DFT results

formula; symmetry; system; theory; remark; result; expt.
Mo2SSe3; P3m1; -0.75% biaxial strain in the (0001) plane; GW (G₀W₀@PBE); -; calculated band gap E_g 0.99 eV; -
Bi₂Zn₃; Pn-3m, no. 224; -; PET-OMAD-S (machine-learned potential); -; atomic volume 26.9 Å3/atom; -
SnGe₅; C2/m, no. 12; (001) plane strained biaxially by -1%; GFN1-xTB (tight binding); -; "strain-induced change in total energy 1.777 meV atom⁻¹; half-trace of the in-plane stress tensor (compression negative) -1.124 GPa"; -
Ag2HN; R3m; -; optB88-vdW; -; "D(E) averaged from about 0.2 eV below to about 0.2 eV above E_F 0.181 states/eV per atom; mean Fermi velocity ⟨v_F⟩ 2.102 10⁵ m/s"; -
Fe2Au7Cu19; P4mm; -; GGA-PBE; -; ΔE_f -0.02 eV/atom; -
HfSnSi2O8; I-4m2; -; GGA-PBE; -; calculated band gap E_g 2.66 eV; -
Ni₂NF; P-4m2, no. 115; -; PET-OMAD-S (machine-learned potential); -; lowest optical-branch frequency at the BZ center (negative for an imaginary mode) 164.4 cm^-1; -
W2CoPt; Pmm2; at 4 GPa; WC; -; "D(E) averaged from about 0.2 eV below to about 0.2 eV above E_F 0.563 states/eV per atom; mean Fermi velocity ⟨v_F⟩ 4.533 10⁵ m/s"; -
rutile-type ruthenium oxide; -; -; GGA-PBE; doubtful: it includes the strain energy of another functional's geometry; ΔE_f -1.02 eV/atom; formation enthalpy -306 kJ/mol (tetragonal, 298 K)
BiRuO3; R3c; -; SevenNet-l3i5 (machine-learned potential); -; "VRH shear modulus G 39.67 GPa; Young's modulus E in the Hill approximation 108.6 GPa; single-crystal elastic constant C11 235.4 GPa; single-crystal elastic constant C12 165.5 GPa; single-crystal elastic constant C13 112.9 GPa; single-crystal elastic constant C33 124.9 GPa"; -
ordered Mg₀.₂Cd₀.₈S; I-4m2, no. 119; -; PET-OMat-S (machine-learned potential); -; ΔE_f -0.80 eV/atom; -
GaAuSe₂; R3m, no. 160; -; GGA-PBE; -; "single-crystal elastic constant C13 25.01 GPa; single-crystal elastic constant C33 61.11 GPa; single-crystal elastic constant C44 8.66 GPa; Poisson's ratio from the Hill-averaged bulk and shear moduli 0.408; polycrystalline longitudinal elastic wave velocity v_l 3.055 km s⁻¹; v_t (polycrystal) 1.203 km s⁻¹"; -
SiC (carborundum); C2, no. 5; -; GGA-PBEsol; -; atomic volume 10.6 Å3/atom; SiC (R3m): volume 10.36 Å³/atom (diffraction)
MgGeN₂ (magnesium germanium nitride); Ima2, no. 46; -; PET-OMat-S (machine-learned potential); without LO-TO splitting; ω_max(Γ) 854 cm^-1; -
Al₄Cu₂NiRu; Pmmm, no. 47; -; GGA-PBE; doubtful: it includes the strain energy of another functional's geometry; ΔE_f -0.45 eV/atom; -
ordered ZnSe₀.₇₅S₀.₂₅; Pm-3m, no. 221; -; MACE-MPA-0 (machine-learned potential); -; "VRH shear modulus G 36.28 GPa; Young's modulus E in the Hill approximation 93.37 GPa; single-crystal elastic constant C11 115.7 GPa; single-crystal elastic constant C12 51.66 GPa; single-crystal elastic constant C44 39.42 GPa; Poisson's ratio from the Hill-averaged bulk and shear moduli 0.287"; -